First-principles data

| crystal | space group | theory | remark | highest Γ-point phonon frequency [cm⁻¹] | experimental value |
|---|---|---|---|---|---|
| skutterudite cobalt triantimonide | - | r2SCAN meta-GGA | without LO-TO splitting | 268 | highest zone-centre phonon 275 cm⁻¹ (infrared reflectivity) |
| YAgSeS | Cmm2 | r2SCAN meta-GGA | without LO-TO splitting | 296 | - |